Simulation summary

HSE predicts that F6 Mn1 Ti1 [Fm-3m, no. 225] (-2% uniaxial strain along [111]) has a lattice constant a of 7.945 Å, a density ρ of 2.873 g/cm³, a nearest-neighbor distance averaged over all atoms of 1.894 Å, a minimum first-shell distance around Ti of 1.864 Å, a maximum distance from Ti to its first-shell neighbors of 1.864 Å and a strain averaged over the two transverse directions of 0.823 %. Experiment gives unstrained F6 Mn1 Ti1 (VF3 type, R-3c) a density of 3.09 g/cm³ (powder, X-ray density).
PET-OMAD-S (machine-learned potential) predicts that Ba2 Cu1 Ir1 [R3m, no. 160] (+1.5% biaxial strain in the (0001) plane) has a volume per atom of 35.4 Å³/atom.
r²SCAN gives D019 Ti3Ga [P63/mmc, no. 194] a density ρ of 5.481 g/cm³, a nearest-neighbor distance averaged over all atoms of 2.784 Å, a lattice constant a of 5.685 Å, a lattice parameter c of 4.619 Å and a mean distance between the gallium site and the 12 closest atoms of 2.827 Å. In the lab, it shows a = 5.742, c = 4.635 Å (diffraction).
MACE-MPA-0 (machine-learned potential) predicts that Bi4 Ga5 In1 N1 P1 [Pmm2, no. 25] has a ΔHf of -0.03 eV atom⁻¹.
WC gives As1 K2 Li4 Sb1 [Pmm2, no. 25] a CBM effective mass of 0.21 m0.
r²SCAN predicts that As4 Cd1 In4 Se1 [R3m, no. 160] (remark: without LO-TO splitting) has a highest-frequency Γ mode without LO–TO splitting of 225 cm^-1.
HSE predicts that Cl1 F3 Pd1 Rb2 [Amm2, no. 38] (+4.5% shear strain between [001] and [010]) has a nearest-neighbor distance averaged over all atoms of 2.281 Å, a minimum first-shell distance around Rb of 2.866 Å and a maximum distance from Rb to its first-shell neighbors of 3.022 Å.
BEEF-vdW predicts that H1 Li1 Pt1 [P4/mmm, no. 123] has an in-plane ρ0 × λ (⊥ c) of 15.00 10⁻¹⁶ Ω m², a c-axis resistivity scaling figure of merit (ρ0λ) of 16.26 10⁻¹⁶ Ω m², a polycrystalline Poisson's ratio ν (Hill average) of 0.301, an aggregate compressional wave velocity VP of 3.784 km/s, an aggregate shear-wave velocity VS of 2.019 km/s and an elastic Debye temperature θD of 307.6 K.
HSE12 predicts that C4 Mo2 Si1 Ta1 [P3m1, no. 156] (remark: without LO-TO splitting) has a highest-frequency Γ mode without LO–TO splitting of 752 cm^-1.
GGA-PBEsol gives Cd4ZnSTe4 [R3m] (-1% biaxial strain in the (11-20) plane) a volume per atom of 30.6 Å³/atom.
GGA-PBEsol predicts that Mg1 Se2 Zn1 [R3m, no. 160] has an elastic stiffness coefficient c13 of 36.22 GPa, an elastic stiffness coefficient c33 of 96.76 GPa, an elastic stiffness coefficient c44 of 15.88 GPa, a polycrystalline Poisson's ratio ν (Hill average) of 0.340, an aggregate compressional wave velocity VP of 4.384 km/s and an aggregate shear-wave velocity VS of 2.157 km/s.
r²SCAN gives Cd1 Mg2 O4 Zn1 [P-4m2, no. 115] a CBM effective mass of 0.29 m0.